GGA-PBEsol predicts that AlGaInP3 [P3m1] (+2% biaxial strain parallel to (10-10)) has a volume of 22.5 Å³ per atom.
r²SCAN gives ordered Hf0.75Ti0.25O2 [I-42m] a volume of 10.8 Å³ per atom.
GGA-PBE predicts that ordered In0.5Al0.5Sb [P-4m2] (-2.25% biaxial strain parallel to (001)) has a volume of 32.3 Å³ per atom.
LDA gives GaNi3 [Pm-3m] a volume of 10.7 Å³ per atom.
WC predicts that ordered Zn0.5Hg0.5Te [P-4m2] has a volume of 31.0 Å³ per atom.
GGA-PBEsol gives Ag2Al2CuIr [P-4m2] (at 4 gigapascals) a volume of 16.9 Å³ per atom.
GGA-PBEsol gives AsCd4Cl2P [Pm] (Pm ordering, 46% unlike pairs) a volume of 28.0 Å³ per atom.
PBE+D3(BJ) predicts that AgAlAuLi [F-43m] has a volume of 15.5 Å³ per atom.
GGA-PBEsol gives MoSi6W2 [C2/m] (-0.75% biaxial strain parallel to (001)) a volume of 13.2 Å³ per atom.
GGA-PBEsol predicts that AlC2V [P3m1] has a volume of 10.5 Å³ per atom.
GGA-PBEsol gives Ge2Si2Ti3Zr [Pm] a volume of 15.8 Å³ per atom.
GGA-PBEsol predicts that Sc2SiZn [P4/mmm] (at 3 gigapascals) has a volume of 17.0 Å³ per atom.
PBE+D3(BJ) predicts that ordered WSe0.25S1.75 [Cm] (-3% biaxial strain parallel to (100)) has a volume of 16.9 Å³ per atom.
GGA-PBE predicts that BaMnSb2 [I4/mmm] (remark: not the ground state) has a volume of 30.9 Å³ per atom. When it is measured, the volume is 31.22 Å³/atom (diffraction).
PET-OMat-S (machine-learned potential) predicts that AgCuIn [P3m1] has a volume of 17.5 Å³ per atom.
GGA-PBE gives hcp rhodium metal [P6_3/mmc] a volume of 14.1 Å³ per atom. When Rh (Fm-3m) is measured, the volume is 13.75 Å³/atom (diffraction).